elementary step CH2C(C)CH(ad) → CH2CC(ad) + CH(ad) on ε-TaN(10-11) terminated by N atoms
functional: optB88-vdW//rev-vdW-DF2
remark: not checked against measurements
energy of reaction with all species adsorbed separately: -1.44 eV

the gas-phase dissociative electron attachment e⁻ + AlH(NH2)2 → Al(NH2)2 + H⁻
functional: r²SCAN-D4//ωB97X-D3(BJ)
remark: not checked against measurements
thermodynamic threshold (T = 0 K): 2.87 eV

OH-covered a-SiO2 with 4.1 OH nm⁻², reaction O-H* + O-AlEt2* → (O)2AlEt* + C2H6 (later ligand exchange; following O-H* + AlEt3 → O-AlEt2* + C2H6; the grafted Al is bonded to one O and one OH of the surface), in-plane supercell area 1.45 nm²
functional: RPBE//r²SCAN+rVV10
remark: r2SCAN+rVV10 missed its lab check on barriers; a higher saddle may lie on the way; one patch of a glass that a learned potential made
forward reaction barrier, E_a,fwd: 0.62 eV
activation energy of the reverse reaction starting from the adsorbed products: 1.66 eV

gaseous GaMe2(NHtBu)
functional: PBE0-D3(BJ)
μ: 0.24 D
E(HOMO): -6.42 eV
computed ε_LUMO − ε_HOMO: 6.04 eV
zero-point vibrational correction: 551.2 kJ/mol
S° at T = 298 K: 462 J/(mol K)
calculated harmonic wavenumber of the strongest IR absorption band: 1273 cm-1

YNi4B (space group P6/mmm)
functional: r²SCAN
remark: not checked against measurements
ballistic conductance per unit area across the (0001) plane: 0.628 ×10¹⁵ S/m²
ballistic conductance per unit area across the (10-10) plane: 0.332 ×10¹⁵ S/m²
ballistic conductance per unit area across the (11-20) plane: 0.335 ×10¹⁵ S/m²
ballistic conductance per unit area across the (10-11) plane: 0.479 ×10¹⁵ S/m²
orientation-averaged ballistic conductance per unit area: 0.472 ×10¹⁵ S/m²

dititanium nitride (Ti2N) (space group P4_2/mnm)
functional: r²SCAN+rVV10 on rescaled r²SCAN geometries
heat of formation: -1.51 eV per atom
measured: formation enthalpy -1.373 eV/atom (handbook value quoted as experimental)

reaction CHF2Cl(g) + e⁻ → CHFCl⁻(g) + F(g)
functional: PBE0-D3(BJ)//ωB97X-D3(BJ)
remark: not checked against measurements
thermodynamic threshold (T = 0 K): 3.99 eV

isolated neutral Ne–Zr atom pair, head-on approach along the lowest potential curve found, at the stated c.m. energy
functional: scalar-relativistic r²SCAN
remark: not checked against measurements
r_min(E = 300 eV): 0.681 angstrom
r_min(E = 1000 eV): 0.4674 angstrom
r_min(E = 3000 eV): 0.3052 angstrom

Si(110), with one H on each top Si atom, then modified (added H: 4.8 per nm²), recoil ejection of SiH3 from the surface, whole SiH3 group kicked along the outward surface normal, 1 Si–Si bond to the surface, group's Si atom 0.97 Å below the topmost atom, 1.25 nm² cell, 0 K
functional: r²SCAN molecular dynamics
remark: not checked against measurements
estimated outward kinetic energy of the ejected SiH3 after a recoil of 4.104 eV: 0.15 eV
estimated outward kinetic energy of the ejected SiH3 after a recoil of 4.342 eV: 0.47 eV

aqueous [Ce(C6H4O2)(H2O)6]⁺ ion, dodecahedral, doublet, ligand bound by 2 phenolic O; ligand, in any protonation state: catecholate
functional: B3LYP-D4/C-PCM with 12 explicit outer waters
mean bond length from Ce to the ligand's phenolic O: 2.422 Å
mean Ce–O(aqua) distance: 2.631 angstrom
n_HB donated to outer-shell waters: 12
number of hydrogen bonds donated to the solute by outer-shell water molecules: 8

gas-phase dissociative ionization e⁻ + CF2CFCF2 → CF2=C=CF2⁺ + F + 2 e⁻, parent molecule: pentafluoroallyl radical
functional: PBE0-D3(BJ)//ωB97X-D3(BJ)
remark: not checked against measurements
thermodynamic threshold (T = 0 K): 12.76 eV

titanium monosilicide (TiSi) (space group Pnma), point defect C_i, energetically preferred site, C with 2 Si and 4 Ti neighbors
functional: r²SCAN
nearest C–Si separation: 1.91 angstrom
nearest C–Ti separation: 2.00 angstrom
C offset from the nearest ideal Ti position: 1.82 angstrom

Si0.5Ge0.5(100)-(2×1), with one H on each dimer atom, etch step (*Ge)2SiH2 + H(g) → (*Ge)SiH3 + *Ge• (H• breaking the Si-Ge back bond, from the Si side; once the site has reacted with 1 H2), initial bond lengths at one Si site: Si–H 1.49 and 1.49 Å, Si–Ge 2.38 and 2.38 Å, cell area 1.22 nm²
functional: rev-vdW-DF2//r²SCAN+rVV10
remark: not checked against measurements; its electronic state is in doubt; one random arrangement of the alloy
reaction energy referenced to the separated reactants: -1.40 eV

Mo(HF)(NH)* → Mo(NH)* + HF* on the Mo/N-terminated β-Mo2N(001) surface
functional: RPBE//rev-vdW-DF2
activation barrier relative to the adsorbed reactant: 0.26 eV

cleavage of the IrBr4–O bond in gas-phase IrOBr4
functional: PBE0-D3(BJ)//ωB97X-D3(BJ)
remark: not checked against measurements; a ground state's spin is unsure
bond dissociation energy D_0: 3.02 eV

clean CoSi2(111) with the surface stacking sequence Si/Co/Si, C atom (bonded to 3 H and Pt; 5.5 Å above the adsorbate-free surface's top heavy atom; one of 2 alike) of intact adsorbed Pt(MeCp)Me3, adsorbed at a surface density of 0.91 × 10¹⁴ per cm²
functional: r²SCAN+rVV10
d_C-H: 1.09 angstrom
d_C-Pt: 2.05 angstrom

carbon (C) (space group Fd-3m), sheared along [1-10] on (111), cell otherwise free to relax
functional: r²SCAN
remark: on a k-mesh that may miss the band edges
computed band gap at 17.5% shear strain: 0.68 eV
computed band gap at 21% shear strain: 0.00 eV
computed band gap at 24.5% shear strain: 0.00 eV
computed band gap at 28% shear strain: 0.00 eV
computed band gap at 29% shear strain: 0.00 eV
computed band gap at 29.8% shear strain: 0.00 eV

gaseous hafnium tetraiodide (HfI4), I atom (bonded to Hf; one of 4 alike), molecule in vacuo
functional: HSE06 ΔSCF on r²SCAN+rVV10 geometries
remark: its lab check passed, but lacked some of these elements
vacuum-referenced I 3d5/2 core-level binding energy calibrated against one experimental peak: 626.34 eV
I 3d5/2 core-level shift with respect to H-bound I in gaseous HI: -1.22 eV

gaseous Mo(PhEt)2, PhEt: ethylbenzene
functional: PBE0-D3(BJ)
molecular dipole moment: 0.45 D
HOMO energy (E_HOMO): -4.02 eV
computed HOMO–LUMO separation: 3.52 eV
vibrational energy at 0 K: 830.8 kJ/mol
standard-state entropy at 298 K: 514 J/(mol K)

the reaction SiCl3F* → SiCl3* + F* on Si-terminated hexagonal MoSi2(10-11)
functional: harmonic transition-state theory on RPBE//rev-vdW-DF2
log10 of the backward rate constant in site⁻¹ s⁻¹ at 300 °C and unit coverages: 2.3
log10 of the reactive sticking coefficient at 300 °C: -16.7

organosilicate glass (SiCOH) with CH3/Si = 1/3 (Si30C10O55H30 model), reaction Si-O + HF → Si-F + H-O of one molecule with one Si-O bond, scission of a representative 1.6 Å bond, with 4 O around the attacked silicon and 2 Si subtending 164° at the leaving oxygen
functional: r²SCAN on r²SCAN+rVV10 geometries
remark: barely checked against measurements; the glass is a bond-switching model; probably about 0.2 eV too low, to judge by coupled cluster on molecules; the highest of 2 saddles; a higher saddle may lie on the way
ΔE‡ (relative to the separated gas molecule and glass): 1.08 eV
reaction barrier measured from the molecule's most stable state beside the bond: 1.42 eV

SiH2(SiH3)-SiH3(aq), unreacted, with the bond to be attacked shown as a dash
functional: B3LYP-D4/C-PCM
Si–Si distance to the leaving group: 2.348 angstrom

polar orthorhombic HfO2 (space group 29) with cation-site Sr at 6.25% and compensating O vacancies on 3.12% of the O sublattice, (111) growth plane, 0% biaxial strain, disorder represented by a single quasi-random Hf30Sr2O62 supercell
functional: r²SCAN
remark: not checked against measurements
orientationally averaged static dielectric constant, clamped cell: 22.0
static dielectric constant normal to the film at fixed strain: 22.9
direction-averaged optical permittivity: 4.60
ε_11^S (static, a = long axis): 20.3
κ along b (static, fixed strain): 22.4
static dielectric constant parallel to the polarization axis c at constant strain: 23.2

interstitial O2 in amorphous InGaZnO_x (In:Ga:Zn = 3:1:2), adjacent to a void, where the charge 0 state is a triplet O2 molecule with no metal bound to either O, Fermi energy at the conduction band edge, relative to gaseous O2
functional: DD-PBE0
remark: a learned potential made the glass; not checked against measurements, and a related check on crystals missed; without dispersion; one site in one model
energy of formation for charge state 0: 0.77 eV
energy of formation for charge state -1: 0.16 eV
energy of formation for charge state -2: 0.04 eV

reaction Ir(Me-amd)(CO)2(g) + 1/2 H2O2(g) → Ir(s) + CH3NC(CH3)NCH2(g) + 2 CO(g) + H2O(g), Me-amd: N,N'-dimethylacetamidinate
functional: ωB97M(2) with measured sublimation enthalpies
remark: the same calculation in ωB97M-V missed its lab check
reaction enthalpy at 298 K: 0.71 eV

diffusion of Au along the fcc Cu Σ5 (310)[001] symmetric tilt GB
functional: PBEsol
remark: the same calculation in r2SCAN missed its lab check
E_a along [001], with any defect formation energy included: 1.48 eV
E_a along [1-30], with any defect formation energy included: 1.64 eV
activation energy in the easiest direction minus the bulk value: -0.45 eV
activation enthalpy of s·δ·D_gb relative to volume diffusion, lowest-energy direction: -1.13 eV

regular Si-N bond near the interface of nitrided SiO2 on Si(001), 1.5 Å into the amorphous SiO2 from interface 1, total charge 0, reaction: Si-N + H2O → Si-OH + H-N
functional: r²SCAN
remark: one path at one site in one model; only H's modes are counted, with one too many at the saddle; not checked against measurements
zero-point energy of the transition state minus that of the reactant state, with hydrogen: -0.068 eV
zero-point vibrational energy (ZPVE) correction to the forward barrier height, deuterium case: -0.048 eV
change in reverse barrier height due to zero-point energy, H case: -0.044 eV
ZPVE correction to the reverse reaction barrier with D: -0.031 eV
ΔE_ZPE (reaction, H): -0.025 eV
reaction ZPE change, products minus reactants, with D: -0.018 eV

amorphous Si4O5N2, one Xe atom, at one cell's bottleneck, in a ring of 9 Si, 2 N and 7 O atoms, centred 1.84 Å from the nearest atom of the undisturbed glass, closest contact Xe to O 2.61 Å
functional: rev-vdW-DF2 on r²SCAN+rVV10 geometries
remark: not checked against measurements; a learned potential made the glass
permeation activation energy E_P (maximum along the most favorable pathway through the glass, measured from the free gas): 4.85 eV
bottleneck energy of the easiest diffusion path through the glass, relative to the most stable site: 4.47 eV

reaction Rh(acac)(cod)(g) + 3/4 AlH3(N(CH3)3)(g) → Rh(s) + 3/4 AlH3(g) + CH2CO(g) + 23/4 C2H4(g) + 3/4 HCN(g) + CO(g), acac: acetylacetonate, cod: 1,5-cyclooctadiene
functional: ωB97M-V with measured sublimation enthalpies
remark: this method missed its lab check
reaction enthalpy at 298 K: 6.40 eV

tantalum metal (Ta) (space group Im-3m), biaxial tension, ε_xx = ε_yy, σ_zz = 0, z ⊥ (100)
functional: r²SCAN
out-of-plane strain at 15% biaxial strain: -13.3 %
out-of-plane strain at 15.2% biaxial strain: -13.6 %
out-of-plane strain at 15.5% biaxial strain: -13.8 %
out-of-plane strain at 15.8% biaxial strain: -14.3 %
out-of-plane strain at 16% biaxial strain: -15.3 %

short-circuited Mo(110)/Hf0.5Zr0.5O2(001)/Mo(110) capacitor with a polar Pca2_1 film, 8-cation-plane ordered alloy film, ε_biaxial = -2%, Mo (bcc) strained to match, abrupt contacts, single-domain state, P vs. cubic fluorite
functional: r²SCAN+rVV10
remark: not checked against measurements
polarisation along the film normal at mid-thickness as a proportion of its bulk value: 102 %

amorphous TiO2 film surface with an areal OH density of 4.1/nm², tetrakis(dimethylamido)hafnium adsorbed on a full inhibitor layer of trimethoxy(propyl)silane (bound by Si(nPr)(OMe)3 + H* → SiC5H13O2* + CH4O; 2.0 per nm²), less one molecule per cell,, in-plane cell area 1.46 nm²
functional: optB88-vdW//r²SCAN+rVV10
remark: not checked against measurements; one patch of a glass that a learned potential made
ΔE_ads for the molecularly adsorbed state (negative = stable): -1.26 eV